Within PBE+D3(BJ), hexagonal WSTe (P-6m2) (+3% uniaxial strain along [1-100]) is found to have a cell parameter a of 3.376 Å, a c-axis lattice parameter of 12.89 Å, a theoretical density of 9.138 g/cc, a mean nearest-neighbor separation of 2.568 Å, a distance from tellurium to the closest atom in its first coordination shell of 2.697 Å and a largest Te–ligand distance in the first coordination shell of 2.714 Å.

tetragonal ordered InP0.5As0.5 (P-4m2) was studied in PET-OMat-S (machine-learned potential), where its volume per atom equals 28.0 Å3/atom.

FeNiO2 (C2/m) (+2% biaxial strain in the (100) plane) was studied in DFT (PBE) (remark: doubtful), where its D(E) averaged from about 0.4 eV below to about 0.4 eV above EF equals 0.742 states/eV per atom.

Within SevenNet-l3i5 (machine-learned potential), monoclinic ordered In0.5Al1.5O3 (Cm) is found to have a volume per atom of 10.4 Å3/atom.

Experiment gives unstrained TiSi2 (Fddd) a volume of 14.14 Å³/atom (diffraction). Within DFT (PBEsol), C54 titanium disilicide (-1.6% biaxial strain in the (010) plane) is found to have a volume per atom of 13.5 Å3/atom.

Within PET-OMAD-S (machine-learned potential), tetragonal SnInAg9Au (P4mm) (-1% uniaxial strain along [001]) is found to have a volume per atom of 17.5 Å3/atom.

Within PBEsol+D3(BJ), tetragonal bismuth oxyselenide (Bi2O2Se) (I4/mmm) (-1.6% uniaxial strain along [001]) is found to have a lowest optical phonon frequency at Γ (imaginary shown as negative) of 77.12 cm^-1.

cubic double perovskite strontium chromium rhenium oxide (+3% biaxial strain in the (111) plane) was studied in PW91 (remark: doubtful), where its D(E) averaged from about 0.2 eV below to about 0.2 eV above EF equals 0.268 states/eV per atom, its spin polarization ratio near the Fermi energy equals -99.91 % and its maximum site-projected spin moment equals 2.410 Bohr magnetons.

orthorhombic AlGa3P3Sb (Pmm2) was studied in DFT (LDA), where its ΔEf equals -0.32 eV per atom.

Within DFT (PBE), a two-dimensional crystal of VSSe (on the lattice of MoSSe) is found to have a maximum site-projected spin moment of 0.767 Bohr magnetons.

Within DFT (PBEsol), hexagonal WRuCN (P6_3mc) is found to have a volume per atom of 10.2 Å3/atom.

Hf2ZrTiO8 (Cmmm) (-1.2% biaxial strain in the (010) plane) was studied in DFT (PBEsol), where its static dielectric constant ε0 equals 46.0.

Within PET-OMAD-S+D3(BJ) (machine-learned potential), InAlSb2 (Pmn21) is found to have a volume per atom of 30.6 Å3/atom.

tetragonal ordered TlBr0.5Cl0.5 (P4/mmm) was studied in DFT (PBE), where its shear modulus (VRH average) equals 8.14 GPa, its E_Hill equals 21.63 GPa, its elastic stiffness coefficient c11 equals 31.13 GPa, its elastic stiffness coefficient c12 equals 19.41 GPa and its elastic stiffness coefficient c13 equals 12.45 GPa.

Within DFT (r2SCAN), orthorhombic ZnPt3O6 (Cmmm) (+1% uniaxial strain along [100]) is found to have a largest O–ligand distance in the first coordination shell of 2.176 Å and an average transverse strain of -0.287 %.

Within DFT (PBEsol), InGa5As3Sb3 (Cm) (+6.75% shear strain between [100] and [010]) is found to have a mean nearest-neighbor separation of 2.516 Å, a distance from gallium to the closest atom in its first coordination shell of 2.441 Å and a largest Ga–ligand distance in the first coordination shell of 2.682 Å.